First-principles data

According to PW91, BiTlS2 (space group R-3m, rhombohedral) has a volume of 27.6 Å³/atom. As measured, it has a volume of 26.59 Å³/atom (295 K, diffraction). At the PBE+U level, ZrSiO4 (space group F-43m, cubic) shows a volume of 23.7 Å³/atom. Experiment gives ZrSiO4 (I41/amd) a volume of 10.94 Å³/atom (diffraction). At the LDA level, ordered Cd0.5Zn0.5S (space group P3m1, trigonal) (uniaxially strained by -1.2% along [0001]) shows a volume of 21.5 Å³/atom. At the r²SCAN+rVV10 level, NbBiCa2O6 (space group Amm2, orthorhombic) shows a volume of 20.6 Å³/atom. At the PBEsol level, ordered Ba0.5Sr0.5Zr0.5Hf0.5O3 (space group Pmmm, orthorhombic) (under 2.5 GPa) shows a volume of 14.0 Å³/atom. According to PBEsol, ScYN2 (space group C2/m) has a volume of 12.8 Å³/atom. According to PBE, Mn5CuSe6 (space group R-3) (remark: not the ground state) has a volume of 18.7 Å³/atom. At the MACE-MPA-0 (machine-learned potential) level, TiCSi2O8 (space group C2, monoclinic) shows a volume of 12.8 Å³/atom. According to PBE+D3(BJ), Mo2WS4Se2 (space group Cm, monoclinic) (uniaxially strained by +0.75% along [010]) has a volume of 18.2 Å³/atom. According to PET-OMat-S (machine-learned potential), wurtzite MgTe (-1% (0001) biaxial strain) has a volume of 34.1 Å³/atom. Measurements on unstrained MgTe (P63mc) find a volume of 32.42 Å³/atom (diffraction). According to PBEsol, Y2O3 (space group P2_1/m, monoclinic) (+1.5% (010) biaxial strain) has a volume of 13.7 Å³/atom. Experiment gives unstrained Y2O3 (Ia-3) a volume of 14.91 Å³/atom (diffraction). According to GFN1-xTB (tight binding), Ni3CoSi8 (space group Cmmm, orthorhombic) has a volume of 14.5 Å³/atom. According to SCAN, CoPt (space group Pm-3m) has a volume of 13.5 Å³/atom. Measurements on CoPt (P4/mmm) find a volume of 13.34 Å³/atom (diffraction). According to PBE, GaIn2YN4 (space group Cm, monoclinic) has a volume of 15.5 Å³/atom. At the PBE level, scheelite-type NaO4I (under 6 GPa) shows a volume of 12.9 Å³/atom. Experimentally, NaO4I (I41/a) at ambient pressure has a volume of 14.18 Å³/atom (diffraction). According to PBEsol, InGaO2 (space group R3m) has a volume of 16.0 Å³/atom. According to LDA, ordered ZnSe0.5S0.5 (space group P-4m2, tetragonal) has a volume of 19.9 Å³/atom. At the MACE-MPA-0 (machine-learned potential) level, TiNbSr2O6 (space group P4/mmm, tetragonal) (under 4 GPa) shows a volume of 12.7 Å³/atom. According to PET-OMat-S+D3(BJ) (machine-learned potential), CrIrK6F12 (space group R-3m, rhombohedral) (under 8 GPa) has a volume of 15.3 Å³/atom. At the MACE-MPA-0 (machine-learned potential) level, Ti2EuBaO6 (space group I-42m, tetragonal) shows a volume of 12.7 Å³/atom. According to PBEsol, WNb2Hf3N6 (space group Cmmm, orthorhombic) (under 5 GPa) has a volume of 10.6 Å³/atom. According to PET-OMat-S (machine-learned potential), In5Al2N5Sb2 (space group R3m) has a volume of 18.8 Å³/atom. At the LDA level, Ir2Au2Ga3Al3 (space group Pm) (-1.6% uniaxial strain along [001]) shows a volume of 16.0 Å³/atom. At the PBE+D3(BJ) level, AlGa2B3As6 (space group P3m1, trigonal) shows a volume of 16.3 Å³/atom.